Simulation summary

GeSi11 (Pmm2) by Tersoff (force field) => Hill-averaged shear modulus GH 52.52 GPa, aggregate Young's modulus Y (VRH) 133.2 GPa, VRH Poisson's ratio 0.268, Vickers hardness (empirical model) 7.931 GPa, polycrystalline longitudinal sound velocity 7.972 km/s, transverse wave speed cT in a polycrystalline solid 4.486 km/s
Ti2BiKSe6 (P4/mmm) by PBE (remark: doubtful) => D(E) averaged from about 0.2 eV below to about 0.2 eV above EF 0.317 states/eV per atom
Ga2AsBi (P-4m2), with the lattice vectors of Ga2AsSb by PET-OMat-S (machine-learned potential) => incompressibility 59 GPa
SrMgS2 (R-3m) by PBE => incompressibility 59 GPa
GaMn3 (Pm-3n), +1% strain applied along the [111] axis by r2SCAN (remark: doubtful) => strain energy Es 0.591 meV per atom, tension-positive uniaxial stress 1.365 GPa
GaIn2S3 (Immm), ε_biax = +1.5% in the (001) plane by PBE => d_max from S to its first coordination shell 2.904 Å, εzz (z normal to the (001) plane) -1.218 %
Ga2NbTi (Pmmm), ε_biax = -2.25% in the (001) plane by PBEsol => D(E) averaged from about 0.2 eV below to about 0.2 eV above EF 0.468 states/eV per atom, Fermi velocity averaged over the Fermi surface 4.963 10⁵ m/s, strain energy Es 14.83 meV per atom
C15 TaV2 (Fd-3m), +2% uniaxial strain along [001] by PBEsol => lowest Γ-point phonon frequency excluding acoustic modes (imaginary reported as negative) 151.2 cm-1
LaCuOSe (P4/nmm), +2% biaxial strain in the (001) plane by PBE => a-axis lattice constant 4.156 Å, c-axis lattice parameter 8.654 Å, density 6.608 g/cc, mean distance to the closest neighbouring atom 2.468 Å, minimum first-shell distance around Se 2.536 Å, d_max from Se to its first coordination shell 2.536 Å; vs observed: unstrained LaCuOSe (P4/nmm): a = 4.067, c = 8.797 Å (diffraction)
SnSb2Te4, freestanding sheet, uniaxial strain εyy = +6%, y in-plane and ⊥ shortest lattice vector by LDA (remark: doubtful: the gap is so narrow that the bands may be crossed or inverted) => calculated minimum direct energy gap 0.539 eV
TiSiO4 (titanium orthosilicate) (Cmmm) by GW (G0W0@PBE) => calculated minimum direct energy gap 2.850 eV
CuAu-ordered GaSb0.5As0.5 (P-4m2), ε_biax = -0.8% in the (110) plane by PBE => lowest Γ-point phonon frequency excluding acoustic modes (imaginary reported as negative) 59.31 cm-1
YScN2 (P4/mmm), with the lattice vectors of ScInN2 by PBEsol => incompressibility 249 GPa
Hf2CSi (Pmmn) by rev-vdW-DF2 (remark: doubtful: it includes the strain energy of another functional's geometry) => enthalpy of formation -0.7 eV/atom
ordered W0.5Mo0.5S2 (P-6m2), at 1.5 GPa by RPBE => calculated minimum direct energy gap 1.585 eV; vs observed: W0.5Mo0.5S2 (alloy, P63/mmc) at ambient pressure: smallest direct gap 1.92 eV (80 K, reflectance)
cubic lithium bismuthide, -2.25% strain applied along the [111] axis by r2SCAN => calculated minimum direct energy gap 1.572 eV
WPb2 (P6222), -2% biaxial strain in the (0001) plane by PET-MAD-S 1.6 (machine-learned potential) => V/N 22 Å³ per atom
ZnCd4MgS6 (P3m1), ε_biax = -1.2% in the (10-10) plane by HSE06@PBE => calculated band gap 2.3 eV
ordered ZnSe0.75Te0.25 (Cm), +3% strain applied along the [010] axis by HSE06@PBE => calculated band gap 1.7 eV
Li2NbPO6 (R3) by PBE => enthalpy of formation -2.3 eV/atom
NaRh3Cr2O8 (R3m) by PBE+U => enthalpy of formation -1.6 eV/atom
SnPb4Se5 (I4/mmm), ε_biax = +1.6% in the (001) plane by PW91 (remark: doubtful: the gap is so narrow that the bands may be crossed or inverted) => calculated minimum direct energy gap 0.062 eV
Al3CuPd3Pt (P4mm) by PBE => V/N 14 Å³ per atom
Pb2CGe (R3m) by PBE => V/N 26 Å³ per atom